DFT results

PBEsol gives BaMg2O3 [Immm] (P = 4 GPa) a V/N of 13 Å³ per atom.
GFN1-xTB (tight binding) predicts that ordered InAs0.8Sb0.2 [R3m] has a V/N of 29 Å³ per atom.
r²SCAN-L gives Sr2Au3Pb [R-3m] a V/N of 26 Å³ per atom.
HSE06+D3(BJ) predicts that InGaS2Se [Cmc21] (-0.75% uniaxial strain along [010]) has a V/N of 22 Å³ per atom.
r²SCAN+SOC predicts that Ti6CuSn2 [P-62m] has a V/N of 18 Å³ per atom.
r²SCAN predicts that Ti2GaSb3 [P-4m2] has a V/N of 20 Å³ per atom.
PET-MAD-S 1.6+D3(BJ) (machine-learned potential) gives Li3TaSSe3 [R3m] a V/N of 28 Å³ per atom.
optB86b-vdW predicts that Pt7Cu [Fm-3m] has a V/N of 15 Å³ per atom. As measured, it has a volume of 14.77 Å³/atom (diffraction).